First-principles data

Crystal, Symmetry, System, Functional, Remark, Result, observed
dysprosium iron zinc germanide (Dy₄FeZn₄Ge₆), Cmc2₁, -, DFT-PBE, -, unit cell dimension a 4.214 angstrom; b-axis length 18.57 angstrom; c 15.27 angstrom, -
quartz-type gallium arsenate, -, -1% isotropic strain within the (0001) plane, DFT-PBE, -, unit cell dimension a 5.063 angstrom; c 11.72 angstrom; ρ_calc 3.995 g/cm3; mean nearest-neighbour distance 1.740 angstrom; shortest O–X distance (X in the first shell) 1.716 angstrom; distance from O to its farthest first-shell neighbor 1.861 angstrom, "unstrained GaAsO4 (hexagonal, P3121): density 4.2 g/cm³ (calculated from X-ray cell); unstrained GaAsO4 (low quartz type, P3121): a = 5 Å"
WMoS₂Se₂, Cm, uniaxially strained by +3.6% along [001], PBE+D3(BJ), -, unit cell dimension a 12.47 angstrom; b-axis length 3.195 angstrom; c 11.54 angstrom; ρ_calc 7.354 g/cm3; mean nearest-neighbour distance 2.450 angstrom; shortest W–X distance (X in the first shell) 2.408 angstrom, -
HfSeTe, -, 2D slab, DFT-PBEsol, -, unit cell dimension a 3.795 angstrom; mean nearest-neighbour distance 2.722 angstrom; vertical distance between the top and bottom atoms 3.345 angstrom; shortest Se–X distance (X in the first shell) 2.646 angstrom; distance from Se to its farthest first-shell neighbor 2.646 angstrom, -
Ca3TiCAs2, P-6m2, at 2 GPa, DFT-PBE, not the ground state, unit cell dimension a 3.756 angstrom; c 12.86 angstrom; ρ_calc 3.487 g/cm3; mean nearest-neighbour distance 2.600 angstrom; shortest Ca–X distance (X in the first shell) 2.631 angstrom; distance from Ca to its farthest first-shell neighbor 2.934 angstrom, -
tin platinum telluride (SnPtTe₄), P2/m, uniaxially strained by -1.2% along [010], DFT-PBEsol, -, unit cell dimension a 5.430 angstrom; b-axis length 4.081 angstrom; c 7.274 angstrom; ρ_calc 8.492 g/cm3; mean nearest-neighbour distance 2.759 angstrom; shortest Te–X distance (X in the first shell) 2.713 angstrom, -
T′-La2PdO4, I4/mmm, at 2 GPa, DFT (r2SCAN), -, unit cell dimension a 4.052 angstrom; c 12.47 angstrom; ρ_calc 7.273 g/cm3; mean nearest-neighbour distance 2.226 angstrom; shortest La–X distance (X in the first shell) 2.376 angstrom; distance from La to its farthest first-shell neighbor 2.376 angstrom, "La2PdO4 (I4/mmm) at ambient pressure: a = 4.055, c = 12.62 Å (diffraction), density 7.177 g/cm³ (powder, X-ray)"
ruthenium platinum nickel silicide (RuPt₂NiSi₂), R3̄m, -, DFT (LDA), -, unit cell dimension a 3.287 angstrom; c 27.50 angstrom; ρ_calc 11.73 g/cm3; mean nearest-neighbour distance 2.376 angstrom; shortest Ni–X distance (X in the first shell) 2.299 angstrom; distance from Ni to its farthest first-shell neighbor 2.299 angstrom, -
As₂P₅Cl₃, Cm, -, PBE+D3(BJ), -, unit cell dimension a 13.29 angstrom; b-axis length 3.382 angstrom; c 10.23 angstrom; ρ_calc 3.093 g/cm3; mean nearest-neighbour distance 2.381 angstrom; lattice angle β of the conventional cell 106.2 °, -
HfTi₃N₄Cl₄, Cmm2, -, PBE+D3(BJ), -, unit cell dimension a 6.618 angstrom; b-axis length 7.957 angstrom; c 7.830 angstrom; ρ_calc 4.188 g/cm3; mean nearest-neighbour distance 2.158 angstrom, -
HfZr2NbO8, Pmm2, -0.8% uniaxial strain along [001], DFT-PBE, -, unit cell dimension a 3.604 angstrom; b-axis length 3.604 angstrom; c 10.35 angstrom; ρ_calc 7.185 g/cm3; mean nearest-neighbour distance 2.069 angstrom; shortest Hf–X distance (X in the first shell) 2.070 angstrom, -
tungsten molybdenum nitride (WMo₃N₄), P3̄m1, uniaxially strained by +1% along [11̄00], DFT (LDA), -, unit cell dimension a 2.834 angstrom; c 11.23 angstrom; ρ_calc 11.29 g/cm3; mean nearest-neighbour distance 2.146 angstrom; shortest N–X distance (X in the first shell) 2.142 angstrom; distance from N to its farthest first-shell neighbor 2.167 angstrom, -